AgMo(PO4)F2 (space group Cmcm)
functional: r²SCAN+rVV10
computed least direct gap: 0.79 eV

orthorhombic Li$_{2}$O (space group Pnma)
functional: HSE06 hybrid DFT
computed least direct gap: 7.49 eV

6H-MnO$_{3}$Sr (space group P6$_{3}$/mmc)
functional: r²SCAN+U
computed least direct gap: 1.86 eV
measured: MnO3Sr (4H hexagonal perovskite, P63/mmc): band gap 2.5 eV (film, UV-Vis transmission)

triclinic CuFeMgO$_{6}$Ru (space group P1)
functional: HSE06 hybrid DFT
computed least direct gap: 2.36 eV

BiRuO4 (space group C2/c)
functional: HSE06 hybrid DFT
computed least direct gap: 1.53 eV
density: 8.30 g/cm³
energy above competing phases: 7 meV/atom

InSbO3 (space group Pna21)
functional: r²SCAN+rVV10
computed least direct gap: 2.16 eV

monoclinic LaLuO$_{6}$V$_{2}$ (space group P2$_{1}$)
functional: r²SCAN+U
computed least direct gap: 1.08 eV

monoclinic BiFMnO$_{2}$ (space group Cc)
functional: HSE06 hybrid DFT
computed least direct gap: 3.10 eV

Na5LaO4 (space group Pmmn)
functional: r²SCAN0
computed least direct gap: 4.50 eV
density: 3.17 g/cm³
energy above competing phases: 100 meV/atom

InCrO3 (space group Pnma)
functional: HSE06 hybrid DFT
computed least direct gap: 3.32 eV
computed band gap with spin-orbit coupling: 3.06 eV

tetragonal CsO$_{3}$P (space group P$\bar{4}$2$_{1}$c)
functional: r²SCAN0
computed least direct gap: 8.30 eV
density: 3.82 g/cm³
energy above competing phases: 18 meV/atom

tetragonal LiMnP (space group P4/nmm)
functional: HSE06 hybrid DFT
computed least direct gap: 2.00 eV
density: 3.02 g/cm³
measured: density 3.05 g/cm³ (LiMnP type, measured density)

tetragonal BaCu$_{2}$O$_{3}$ (space group P4$_{1}$2$_{1}$2)
functional: r²SCAN+U
computed least direct gap: 1.60 eV

triclinic BaBiCuF$_{7}$ (space group P$\bar{1}$)
functional: r2SCAN meta-GGA
computed least direct gap: 1.55 eV

hexagonal BCr$_{8}$ (space group P6$_{3}$mc)
functional: r2SCAN meta-GGA
computed least direct gap: 0.19 eV

TiRu2O7 (space group Pnma)
functional: r²SCAN+rVV10
computed least direct gap: 0.38 eV

monoclinic Al$_{3}$BiTe$_{6}$ (space group C2)
functional: r²SCAN+rVV10
computed least direct gap: 0.34 eV

triclinic Cs$_{10}$Ga$_{9}$H$_{4}$MnO$_{24}$ (space group P1)
functional: HSE06 hybrid DFT
computed least direct gap: 1.64 eV
computed band gap with spin-orbit coupling: 1.61 eV

Mn7Fe16O32 (space group P-1)
functional: r²SCAN+U
computed least direct gap: 1.00 eV

Sn2TaO6 (space group C2/c)
functional: r²SCAN+rVV10
computed least direct gap: 1.61 eV

Cu3GaO6 (space group Pc)
functional: r2SCAN meta-GGA
computed least direct gap: 0.81 eV

YAl3O6 (space group Pmc21)
functional: HSE06 hybrid DFT
computed least direct gap: 6.16 eV

tetragonal MgN$_{4}$Nb$_{2}$ (space group I$\bar{4}$2d)
functional: r2SCAN meta-GGA
computed least direct gap: 1.04 eV

orthorhombic ordered Sc$_{0.75}$Al$_{0.25}$N (space group Pmn2$_{1}$)
functional: r2SCAN meta-GGA
computed least direct gap: 0.38 eV